DFT results

According to r2SCAN+D4, AuAlAsBr [Cc, no. 9] has a theoretical band gap of 1.75 eV.

According to WC, a two-dimensional structure of 1T-HfSe<sub>2</sub> [P-3m1, no. 164] (2-layer stack) has a theoretical band gap of 0.33 eV. In the lab, bulk HfSe2 (P-3m1) shows a band gap of 1.1 eV.

At the HSEsol level, a (100) film of TiO2 (about 12 Å thick, with Se for the outermost O) shows a theoretical band gap of 2.21 eV.

At the PBEsol level, Cd3ZnSe4 [Cm] shows a theoretical band gap of 0.57 eV.

According to HSE06, As<sub>2</sub>Se<sub>3</sub> [P2<sub>1</sub>/c, no. 14] has a theoretical band gap of 1.51 eV. In the lab, it shows an optical gap of 2.1 eV (crystalline, absorption energy).

At the PBEsol level, CuInO<sub>2</sub>(11-20) surface [P3m1, no. 156] (3.5 Å thick layer) shows a theoretical band gap of 0.65 eV.

At the HSE06@PBE level, delta-GaSe shows a theoretical band gap of 1.54 eV. Experiment gives GaSe (P63mc) a band gap of 2.3 eV (film, 3 layers, 77 K, scanning tunnelling spectroscopy).

According to WC, a two-dimensional structure of Si<sub>3</sub>As<sub>2</sub>P has a theoretical band gap of 1.46 eV.

According to PBE+D3(BJ), Ga<sub>3</sub>As<sub>2</sub>Sb(100) surface [I-4m2, no. 119] (6.2 Å thick layer) has a theoretical band gap of 0.00 eV.

According to r2SCAN+rVV10, a two-dimensional structure of 1T-SnSe<sub>2</sub> (2-layer stack) has a theoretical band gap of 0.92 eV. In experiments on bulk SnSe2 (1T layered hexagonal (trigonal), P-3m1), the band gap is 1.21 eV (77.6 K, scanning tunneling spectroscopy).

According to LDA (VWN), a two-dimensional structure of BiSbSTe<sub>2</sub> [R3m, no. 160] (1-layer-thick film) has a theoretical band gap of 0.77 eV.

According to r2SCAN, MoSi2-type Au<sub>2</sub>Al(001) surface (4.4 Å thick layer) has a theoretical band gap of 0.00 eV. In the lab, bulk Au2Al (phase not stated) shows a band gap of 0 eV (metallic, no gap).

At the r2SCAN level, CoFe [P-6m2, no. 187] shows a theoretical band gap of 0.00 eV. In experiments on CoFe (phase not stated), the band gap is 0 eV (metallic, no gap).

At the HSE06@PBE level, a sheet of Sb2Se3 [Pnma] (3 layers) shows a theoretical band gap of 1.23 eV. When bulk Sb2Se3 (Pnma) is measured, the band gap is 1.2 eV (300 K).

At the PBEsol level, a sheet of Pt3Te2Se4 shows a theoretical band gap of 1.07 eV.

At the optB88-vdW level, a sheet of TiSSe [P3m1] (2 layers) shows a theoretical band gap of 0.00 eV.

According to PBE+D3, BiSbSeTe<sub>2</sub> [R3m, no. 160] (remark: doubtful: the gap is so narrow that the bands may be crossed or inverted) has a theoretical band gap of 0.13 eV.

According to HSE06, Sn<sub>2</sub>Ge<sub>2</sub>Se<sub>3</sub>Te [Pm, no. 6] has a theoretical band gap of 0.79 eV.

At the r2SCAN level, Fe<sub>2</sub>CoNi(110) surface [P4/mmm, no. 123] (4.0 Å thick layer) shows a theoretical band gap of 0.00 eV.

At the PBEsol+D3(BJ) level, a two-dimensional structure of As<sub>2</sub>Sb<sub>2</sub>SeTe<sub>4</sub>S shows a theoretical band gap of 0.53 eV.

According to PBE, TaNbSb<sub>2</sub>(010) surface [Imm2, no. 44] (9.3 Å thick layer) has a theoretical band gap of 0.00 eV.

According to GW (G0W0 from PBEsol), Ca<sub>2</sub>TeSe [P4/mmm, no. 123] has a theoretical band gap of 2.92 eV.

At the HSE06@PBE level, LiAlW<sub>2</sub>O<sub>8</sub> [P2, no. 3] shows a theoretical band gap of 4.85 eV.

At the vdW-DF-C09 level, the (11-20) surface of MgAl2 [P-3m1] (4.4 Å film) shows a theoretical band gap of 0.00 eV.

According to LDA, In<sub>2</sub>SiS [R3m, no. 160] has a theoretical band gap of 0.00 eV.

At the LDA level, FeMo [Pm-3m, no. 221] shows a theoretical band gap of 0.00 eV.

At the HSE06@PBE level, fluorite CaF<sub>2</sub>(110) surface (9.4 Å thick layer) shows a theoretical band gap of 7.63 eV. In the lab, bulk CaF2 (Fm-3m) shows a band gap of 12.0 eV (298 K).

According to PBEsol, a (100) film of BaHCl (about 9 Å thick, with Pb for the outermost Ba) has a theoretical band gap of 2.11 eV.

At the r2SCAN level, the (110) surface of SnHfO4 [I41md] (7.3 Å film) shows a theoretical band gap of 2.92 eV.

According to LDA, a two-dimensional structure of MoSeTe [P3m1, no. 156] (2-layer stack) has a theoretical band gap of 0.66 eV.

At the r2SCAN level, LiAg<sub>3</sub>(10-11) surface [P6<sub>3</sub>/mmc, no. 194] (10.1 Å thick layer) shows a theoretical band gap of 0.00 eV.

According to HSE06@PBE, low quartz (SiO<sub>2</sub>) has a theoretical band gap of 7.79 eV. In experiments on SiO2 (P3221), the band gap is 9.0 eV (quartz, approximate).